Ba3SrNb2O9 (P-3m1) by DFT (PBEsol) -> mean atomic volume 15 Å3/atom; vs experiment: Ba3SrNb2O9 (P63/mmc): volume = 16.33 Å³/atom (diffraction)
Fr2Li2ZnCuPo4 (C222) by r2SCAN meta-GGA -> mean atomic volume 34 Å3/atom